DFT results

Q: What does DFT (LDA) give for rock-salt CsF?
A: The volume per atom is 25 Å^3/atom.
Experiment gives it a volume of 27.11 Å³/atom (diffraction).

Task: estimate the DFT (PBEsol) result for Cu2O in Pn-3m, no. 224 (at 8 gigapascals).
Answer: volume per atom 12 Å^3/atom
Experimentally, Cu2O (Pn-3m) at ambient pressure has a volume of 12.96 Å³/atom (diffraction).

Task: estimate the optB88-vdW result for B1 LaP.
Answer: volume per atom 28 Å^3/atom
In the lab, LaP (Fm-3m) shows a volume of 27.18 Å³/atom (diffraction).

Q: What does DFT (r2SCAN) give for rock-salt BaS?
A: The volume per atom is 33 Å^3/atom.
In experiments on BaS (Fm-3m), the volume is 32.58 Å³/atom (diffraction).